ThOHBr (R-3m) / r2SCAN+D4 / volume: 18 Å³ per atom
Sr-Li-Pt-Pb compound SrLi2PtPb (I4mm, #107) / DFT-HSE06 / volume: 23 Å³ per atom
MgCa3PSbI2 (Pm, #6) / DFT-r2SCAN / volume: 32 Å³ per atom
TiTaNbMo3 (Cmm2) / PET-MAD-S 1.6 (machine-learned potential) / volume: 17 Å³ per atom
La-Cu-Al compound LaCu2Al3 (P6/mmm, #191) / HISS / volume: 18 Å³ per atom
Ti2SiMoC4 (P3m1, #156) / PET-OMat-S (machine-learned potential) / volume: 12 Å³ per atom
Ta4C (tantalum carbide) (I4_1/amd, #141) / HSE03+SOC / volume: 16 Å³ per atom
MoWTi2S2Se6 (Pmm2, #25) / r2SCAN+D3(BJ) / volume: 21 Å³ per atom
AlB3As4 (R3m, #160), at 8 GPa / GFN1-xTB (tight binding) / volume: 14 Å³ per atom
kesterite SnZnCu2Se4, at 3 GPa / PET-OMAD-S (machine-learned potential) / volume: 22 Å³ per atom [experiment: SnZnCu2Se4 (I-42m) at ambient pressure: volume 22.93 Å³/atom (diffraction)]
HfW2ZrSi4 (Pm) / r2SCAN+SOC / volume: 16 Å³ per atom
Al2GaPSb2 (P3m1, #156) / DFT-r2SCAN / volume: 26 Å³ per atom